* CuAsSe₄ (I4₁md): PET-OMAD-S (machine-learned potential) atomic volume 21.8 A^3/atom
* wurtzite InP (P63mc), -2.4% biaxial strain in the (10-10) plane: DFT-PBEsol atomic volume 24.7 A^3/atom [measured: unstrained InP (F-43m): volume = 25.03 Å³/atom (diffraction)]